First-principles data

## monoclinic Zn3CdS2Se2 [Cm]
optB86b-vdW results
remark: doubtful: it includes the strain energy of another functional's geometry
enthalpy of mixing ΔH_mix from the Cm end members Cd2SSe and Zn2SSe: 8.427 meV per atom

## tetragonal Hf2RhNi [P4/mmm]
RPA@r2SCAN results
remark: doubtful: it includes the strain energy of another functional's geometry
enthalpy of formation: -0.60 eV/atom

## InAl4PAs4 [R3m]
r2SCAN results
enthalpy of formation: -0.58 eV/atom

## rhombohedral Ga2Al2BP5 [R3m]
PET-OMAD-S (machine-learned potential) results
remark: without LO-TO splitting
maximum zone-center phonon frequency (no LO-TO splitting): 711 cm-1

## orthorhombic ZnRuGa [Cmcm]
WC results
DOS near EF (about ±0.2 eV): 0.478 states/eV per atom

## Sr2SiO4 [Fddd]
DD-r2SCANH results
calculated minimum direct band gap: 7.805 eV

## Hg2SnSiAs4 [I-4], +2% biaxial strain in the (001) plane
PET-MAD-S 1.6 (machine-learned potential) results
atomic volume: 26.7 Å^3/atom

## hexagonal ZnTe [P6_422], ε_[0001] = +1.5%, uniaxial
HSE06 results
atomic volume: 26.3 Å^3/atom
experiment: unstrained ZnTe (F-43m): volume = 28.08 Å³/atom (diffraction)

## MoSi2-type Ti2Zn
HISS results
calculated bandgap energy: 0.00 eV

## InGa2Al2P5 [I-4m2]
GFN1-xTB (tight binding) results
atomic volume: 22.7 Å^3/atom

## tetragonal Ba2ZrGeO6 [P4/mmm], with the lattice vectors of Ba2ZrSnO6
HSE06 results
average nearest-neighbor distance: 2.177 Å
average Ge-site bond length (6 nearest neighbors): 2.022 Å

## tetragonal Y2AgGa [P4/mmm], with the lattice vectors of Y2CuGa
HISS results
calculated bandgap energy: 0.00 eV